AgZnAsO<sub>4</sub> (#82) by HSE06 => average volume per atom 15 Å³ per atom
ordered Al<sub>0.6</sub>Ga<sub>0.4</sub>P<sub>0.2</sub>As<sub>0.8</sub> (#44), at a pressure of 2 GPa by HSE06 (remark: without LO-TO splitting) => highest optical phonon frequency at Γ 439 1/cm
PbHg<sub>3</sub>Te<sub>4</sub> (#215) by PBEsol => polycrystalline longitudinal sound velocity 2.404 km s⁻¹, isotropic aggregate V<sub>S</sub> 0.747 km s⁻¹, Debye temperature from elastic wave velocities 75.74 K
MgTaZn<sub>2</sub> (#225) by BEEF-vdW => ΔH<sub>f</sub> 0.2 eV/atom
CdCN<sub>2</sub> (#166) by PBEsol => lattice thermal conductivity (κ<sub>xx</sub> + κ<sub>yy</sub> + κ<sub>zz</sub>)/3 at 300 K 6.314 W/m·K, orientation-averaged phonon thermal conductivity at 300 K for isotopically pure material 6.365 W/m·K
Pb2Sb2O4IBr (Pm) by PBEsol => average volume per atom 23 Å³ per atom
K<sub>2</sub>Na<sub>2</sub>SiO<sub>4</sub> (#12) by PBEsol => wavenumber of the lowest-lying optical phonon at the Brillouin zone centre (negative if imaginary) -293.6 1/cm
In<sub>3</sub>Te<sub>4</sub> (#166), uniaxial strain ε = +0.75% along [1-100] by HISS+SOC => electronic density of states near the Fermi level (within about 0.2 eV) 0.172 states/eV per atom
Cu<sub>2</sub>SnTe<sub>3</sub> (#44), +3% biaxial strain parallel to (010) by r2SCAN (remark: without LO-TO splitting) => highest optical phonon frequency at Γ 179 1/cm
PbAgBi (#186) by r2SCAN => electronic density of states near the Fermi level (within about 0.2 eV) 0.249 states/eV per atom
ordered Ga<sub>1.5</sub>Al<sub>0.5</sub>NP (#8) by PET-OMAD-S (machine-learned potential) => wavenumber of the lowest-lying optical phonon at the Brillouin zone centre (negative if imaginary) 77.64 1/cm
MgS (#136) by PBEsol => calculated E<sub>g</sub>^dir 3.287 eV
ordered CaSe<sub>0.5</sub>Te<sub>0.5</sub> (#166) by B1WC => calculated energy band gap 2.4 eV
mohite (Cu<sub>2</sub>SnS<sub>3</sub>) by LDA => average volume per atom 19 Å³ per atom [lab value: volume = 20.11 Å³/atom (diffraction)]
ordered Al<sub>0.75</sub>Ga<sub>0.25</sub>P<sub>0.5</sub>As<sub>0.5</sub> (#25) by r2SCAN => ΔH<sub>f</sub> -0.6 eV/atom
cubic Laves phase NbCo<sub>2</sub>, +3% biaxial strain parallel to (001) by OFR2 => electronic density of states near the Fermi level (within about 0.2 eV) 1.625 states/eV per atom, E<sub>strain</sub> 24.92 meV per atom, mean in-plane stress (negative in compression) 10.98 GPa
AlB3P2Sb2 (Cmm2) by PET-OMAD-S (machine-learned potential) => shear modulus (VRH average) 54.36 GPa, E<sub>VRH</sub> 138.5 GPa, isotropic Poisson ratio (VRH) 0.274, calculated Vickers hardness (empirical relation) 8.208 GPa, polycrystalline longitudinal sound velocity 6.197 km s⁻¹, isotropic aggregate V<sub>S</sub> 3.458 km s⁻¹
ScPt<sub>2</sub>In (#123) by r2SCAN => ΔH<sub>f</sub> -1.0 eV/atom
PbGeTe<sub>4</sub> (#97) by optB86b-vdW (remark: doubtful: it includes the strain energy of another functional's geometry) => energy relative to the composition-weighted average of PbTe<sub>2</sub> and GeTe<sub>2</sub> in their I4/mcm forms 28.99 meV per atom
H-LaBO<sub>3</sub> by r2SCANh => calculated energy band gap 6.0 eV
ordered Ga<sub>0.5</sub>Al<sub>0.5</sub>N (#166) by HSE06 => calculated energy band gap 3.7 eV
HfNbC<sub>2</sub> (#166) by r2SCAN => a-axis length 3.217 Å, unit-cell parameter c 15.81 Å, ρ<sub>calc</sub> 10.38 g/cm^3, average nearest-neighbor distance 2.267 Å, shortest bond length from C to its first coordination sphere 2.256 Å, maximum first-shell bond length around carbon 2.299 Å
LiRu2B2 (P4/mbm) by HSE06 => ΔH<sub>f</sub> -0.4 eV/atom
LaZn<sub>3</sub>In (#107) by r2SCAN => wavenumber of the lowest-lying optical phonon at the Brillouin zone centre (negative if imaginary) 35.68 1/cm
Sc<sub>2</sub>P (#129) by HSE06 => electronic density of states near the Fermi level (within about 0.2 eV) 0.560 states/eV per atom, shear modulus (VRH average) 74.21 GPa, E<sub>VRH</sub> 178.6 GPa, elastic stiffness c11 176.1 GPa, elastic stiffness c12 56.26 GPa, elastic stiffness c13 49.13 GPa
VS<sub>2</sub> (#160) by r2SCAN+rVV10 => net magnetic moment μ 0.3 Bohr magnetons per atom
RuZnGaAl (F-43m) by HSE03 => calculated energy band gap 0.0 eV
Mg<sub>2</sub>IrPtCu<sub>4</sub> (#139) by HSE06 => wavenumber of the lowest-lying optical phonon at the Brillouin zone centre (negative if imaginary) 69.53 1/cm
Hf<sub>4</sub>TaW<sub>3</sub>Si<sub>4</sub> (#121), -1.5% biaxial strain parallel to (001) by r2SCAN => E<sub>strain</sub> 10.19 meV per atom, mean in-plane stress (negative in compression) -6.730 GPa
AlSCl (P3m1), +0.5% uniaxial strain along [1-100] by rVV10 => average volume per atom 24 Å³ per atom
trigonal BaSi<sub>2</sub> (#164) by PBEsol => electronic density of states near the Fermi level (within about 0.2 eV) 0.381 states/eV per atom, mean Fermi velocity ⟨v<sub>F</sub>⟩ 5.747 10⁵ m/s, Drude plasma energy ħω_p averaged over directions 4.140 eV, free-carrier plasma energy in the ab plane 4.427 eV, bare c-axis plasma frequency ω<sub>p</sub>,c 3.495 eV, ⟨ρλ⟩ (orientational average) 19.97 10⁻¹⁶ Ω m²
LiCaIrH6 (F-43m) by N12 => wavenumber of the lowest-lying optical phonon at the Brillouin zone centre (negative if imaginary) 173.2 1/cm, average high-frequency dielectric constant 4.219, long-wavelength refractive index n<sub>∞</sub> averaged over polarisation directions 2.054, optical anisotropy Δn (n<sub>e</sub> − n<sub>o</sub>) 0.000